Computed values

compound	symmetry	theory	remark	calculated energy gap [eV]	measured
DyRuGa3	Pm-3m	r2SCAN meta-GGA	4f levels left out	0.00	-
gray As	-	rev-vdW-DF2	-	0.00	As (grey amorphous): band gap = 1.2 eV (300 K)
rhombohedral ZnIn$_{2}$SnO$_{6}$	R3, no. 146	DD-RSH-CAM with spin-orbit coupling	-	4.09	-
monoclinic Ag$_{2}$CdSnSe$_{2}$S$_{2}$	C2, no. 5	HSE06+D3	-	1.09	-
orthorhombic ZnGa$_{2}$GeN$_{4}$	Pmn2$_{1}$, no. 31	HSE06 hybrid DFT	-	3.23	ZnGa2GeN4 (alloy, P63mc): band gap = 3.02 eV
triclinic LuMoO$_{4}$	P-1, no. 2	r2SCAN0	-	2.94	-
trigonal Y$_{2}$O$_{2}$Se	P-3m1, no. 164	HSE06 hybrid DFT	-	3.18	-
monoclinic GeSiSe$_{3}$	C2/m, no. 12	DD-RSH-CAM with spin-orbit coupling	-	1.77	-